DFT (PBEsol) predicts that Li2MnF5 (C2/c) (-1% uniaxial strain along [010]) (remark: not the ground state) has a highest spin magnetic moment among all atomic sites of 3.147 μ_B, an energy difference ΔE with respect to the unstrained lattice of 0.236 meV atom⁻¹ and a σ_uniaxial (tensile > 0) of -0.701 GPa.
r2SCAN meta-GGA predicts that Zn2V3FeO8 (C2/m) has a highest spin magnetic moment among all atomic sites of 4.040 μ_B.
r2SCAN meta-GGA gives rutile-type NiF2 a highest spin magnetic moment among all atomic sites of 1.692 μ_B. As measured, it has an ordered moment of 1.99 μB (for Ni, at a low temperature).
PBE+U predicts that Mg3NiRhO6 (R-3c) has a highest spin magnetic moment among all atomic sites of 1.750 μ_B.
PBE+U gives CoMn2ReO6 (P-1) a highest spin magnetic moment among all atomic sites of 4.600 μ_B.
PBE+D3(BJ) gives VPtS2Se2 (Pm) a highest spin magnetic moment among all atomic sites of 1.054 μ_B.
r2SCAN meta-GGA gives Ag2Mn3VO8 (P31c) a highest spin magnetic moment among all atomic sites of 3.750 μ_B.
DFT (PBE) predicts that G-phase Hf6Ni16Ge7 has a highest spin magnetic moment among all atomic sites of 0.000 μ_B.
r2SCAN meta-GGA gives ordered K0.5Na3.5MnO3 (C2/m) a highest spin magnetic moment among all atomic sites of 4.270 μ_B.
DFT (PBEsol) gives alpha-Fe a highest spin magnetic moment among all atomic sites of 2.114 μ_B, a Poisson's ratio (Voigt–Reuss–Hill average) of 0.301, an aggregate compressional wave velocity VP of 6.463 km s⁻¹, a transverse elastic wave velocity in the polycrystal of 3.450 km s⁻¹ and a Debye temperature from elastic constants of 518.4 K. In the lab, it shows an ordered moment of 2.18 μB (for Fe, net of 3d and 4s parts, neutron diffraction), a Poisson's ratio of 0.28 (α, 293 K), a longitudinal speed of sound of 5.85 km/s (plate (bulk) velocity), a transverse speed of sound of 3240 m/s (293 K) and a Debye temperature of 470 K (α (bcc), ferromagnetic).
DFT (PBE) gives Y10NiHg3 (P6_3/mmc) a highest spin magnetic moment among all atomic sites of 0.000 μ_B.
DFT (PBE) gives Sr13Co2Al12 (C2/m) a highest spin magnetic moment among all atomic sites of 1.150 μ_B.